Calculations on pyrite-type PtP2 in Pa-3 with DFT (r2SCAN) (remark: without LO-TO splitting) yield a highest optical phonon frequency at Γ of 508 cm^-1.
With r2SCAN+rVV10, we obtain for SnBrF in Cmcm (remark: without LO-TO splitting) a highest optical phonon frequency at Γ of 306 cm^-1.
Calculations on KNO in P2_1/m with DFT (r2SCAN) (remark: without LO-TO splitting) yield a highest optical phonon frequency at Γ of 1332 cm^-1.
Calculations on LiRaBr3 in I4/mcm with r2SCAN+rVV10 (remark: without LO-TO splitting) yield a highest optical phonon frequency at Γ of 301 cm^-1.
With hybrid DFT (HSE06), we obtain for CsClF4 in Cmmm (remark: without LO-TO splitting) a highest optical phonon frequency at Γ of 546 cm^-1.
With r2SCAN+rVV10, we obtain for Bi2CdTe4 in R-3m (remark: without LO-TO splitting) a highest optical phonon frequency at Γ of 146 cm^-1.
With r2SCAN+rVV10, we obtain for cubic potassium fluorosilicate (remark: without LO-TO splitting) a highest optical phonon frequency at Γ of 735 cm^-1. Measurements on it find a highest zone-centre phonon of 722 cm⁻¹ (cubic, powder, infrared and INS).
With DFT (r2SCAN), we obtain for ScAl2BC2O2 in P-3m1 (remark: without LO-TO splitting) a highest optical phonon frequency at Γ of 1618 cm^-1.
Calculations on Hg2PO3F in Cm with r2SCAN+rVV10 (remark: without LO-TO splitting) yield a highest optical phonon frequency at Γ of 1172 cm^-1.
With DFT (r2SCAN), we obtain for double perovskite Ba2ScSbO6 (remark: without LO-TO splitting) a highest optical phonon frequency at Γ of 748 cm^-1.
Calculations on cesium heptafluorotungstate(VI) in R3 with DFT (r2SCAN) (remark: without LO-TO splitting) yield a highest optical phonon frequency at Γ of 698 cm^-1.
With DFT (r2SCAN), we obtain for HfHF3 in R-3m (remark: without LO-TO splitting) a highest optical phonon frequency at Γ of 1006 cm^-1.